DFT results

| crystal | space group | system | theory | ΔE_f [eV/atom] | lab value |
|---|---|---|---|---|---|
| Rb2Pb(OH)6 | R-3 | - | r2SCAN+rVV10 | -1.3 | - |
| Ac1 I6 Pr1 | P-6 | - | r2SCAN meta-GGA | -1.7 | - |
| K4 Mg1 P2 | R-3m | - | r2SCAN+rVV10 | -0.5 | - |
| reidite-type hafnium silicate | - | - | HSE06 hybrid DFT | -3.2 | HfSiO4 (hafnon (zircon structure), I41/amd): formation enthalpy = -2050.6 kJ/mol (298 K, drop solution calorimetry) |
| Ba1 O6 Ra1 Th2 | Imm2 | - | HSE06 hybrid DFT | -3.4 | - |
| KZnP | P213 | - | HSEsol | -0.4 | - |
| Ba2BiH | P4/nmm | - | r2SCAN meta-GGA | -1.0 | - |
| Ga1 I1 Th1 | P-3m1 | - | r2SCAN+rVV10 | -1.0 | - |
| Ba1 Li1 Rh1 | R-3m | - | r2SCAN meta-GGA | 0.0 | - |
| Al1 Cs2 H6 Li1 | P-3m1 | - | r2SCAN meta-GGA | -0.4 | - |
| Li2NiF4 (lithium tetrafluoronickelate(II)) | Imma | - | r2SCAN+U | -2.8 | - |
| Fe2 Os1 V1 | F-43m | - | r2SCAN meta-GGA | -0.1 | - |
| Cl3 Cs1 Nb1 | P-6m2 | - | r2SCAN+rVV10 | -1.8 | - |
| Ru2SiAs | Pmn21 | - | r2SCAN meta-GGA | -0.5 | - |
| I6 Pb1 Pt2 | P-1 | - | r2SCAN+rVV10 | -0.3 | - |
| Co2 Fe1 Mn1 | F-43m | - | r2SCAN meta-GGA | 0.0 | - |
| AlB2-type CaGa2 | - | - | r2SCAN meta-GGA | -0.6 | CaGa2 (P63/mmc): formation enthalpy = -116 kJ/mol, or -0.402 eV per atom (give or take 0.05, at 298 K, by liquid-gallium solution calorimetry) |
| Sr2BiFeO6 | I4/m | - | r2SCAN+U | -2.2 | - |
| Br1 I1 Pt1 | R-3 | - | r2SCAN+D4 | -0.2 | - |
| Ag1 Cs2 F6 Ga1 | R-3m | - | r2SCAN meta-GGA | -2.7 | - |
| Ge3 Rh1 Th1 | I4mm | - | r2SCAN meta-GGA | -0.7 | - |
| TlInSe2 (thallium indium diselenide) | I-4m2 | spin polarization neglected | r2SCAN+rVV10 | -0.6 | - |
| BeCO3 | P3121 | - | r2SCAN+rVV10 | -2.1 | BeCO3 (phase not stated): formation enthalpy = -1024 kJ/mol, or -2.123 eV/atom |
| N5 Ta4 U1 | P6_3/mmc | - | r2SCAN meta-GGA | -1.3 | - |
| F11 Na1 V1 Zr2 | C2/m | - | r2SCAN+U | -3.7 | - |
| Ag3 Ca4 Ge1 | Pmn2_1 | - | r2SCAN meta-GGA | -0.4 | - |
| Cl6 Cs2 Mg1 Sc1 | P-6m2 | - | r2SCAN+rVV10 | -2.4 | - |
| Ag1 Cl3 | P-6m2 | - | DFT (PBE) | -0.2 | - |
| Cd1 F4 Hg2 | P4/nmm | - | r2SCAN meta-GGA | -1.8 | - |
| Cu1 Fe2 Ge2 | Pmma | - | r2SCAN meta-GGA | 0.0 | - |
| Mn3Br7 | P-1 | - | r2SCAN+U+rVV10 | -1.1 | - |
| UPd2Pb | Fm-3m | - | DFT (PBE) | -0.2 | - |